Calculated properties

Crystal, Symmetry, Theory, Atomic volume [Å³ per atom], experimental value
NiBi2S5, "C2/m, No. 12", r²SCAN+rVV10, 21, -
CuNbO4, P21/m, r²SCAN, 13, -
Sc2Ir4PtBeB2, P4/mbm, r²SCAN, 13, -
CdCu2SiTe2Se2, "Fmm2, No. 42", HSEsol, 25, -
HfNa2S3, "C2/c, No. 15", r²SCANh, 21, -
sinhalite (AlMgBO4), -, r²SCAN, 9, volume = 8.66 Å³/atom (diffraction)
Fe8Ge, "I4/mmm, No. 139", r²SCAN, 12, -
Co2Pd5PbSeS, I4mm, r²SCAN, 16, -
GaTiSbO6, P-421m, r²SCANh, 11, -
Zr3Hf4N, "P1, No. 1", r²SCAN, 20, -
ZrK2Rb2Po4, "Pnma, No. 62", r²SCAN, 49, -
Cs3NiF7, P4/mbm, r²SCAN+U, 19, volume = 19.42 Å³/atom (diffraction)
GaZnYO4, "Cm, No. 8", r²SCAN, 12, -
In2SrBaSe5, "Pbca, No. 61", r²SCAN, 31, -
AlBe3ScC3, "R3m, No. 160", r²SCAN, 9, -
SrMnGa2O6, C2/m, r²SCAN+U, 13, -
manganese(II) bromide, "R-3, No. 148", r²SCAN+U+rVV10, 27, -
Al4CoFe3, "Cmmm, No. 65", r²SCAN, 12, -
beryllium silicon nitride, "P-4m2, No. 115", r²SCAN, 8, BeSiN2 (Pna21): volume = 8.36 Å³/atom (diffraction)
Au2Fe2CuF14, "P-1, No. 2", r²SCAN+rVV10, 15, -
NbHf2O6, "P21/c, No. 14", r²SCAN, 11, -
Pd2TaGe3, "Cmcm, No. 63", r²SCAN, 16, -
BaSrCu2O4, P42/nnm, r²SCAN+U, 14, -
V3BC2, "Cmcm, No. 63", r²SCAN, 9, -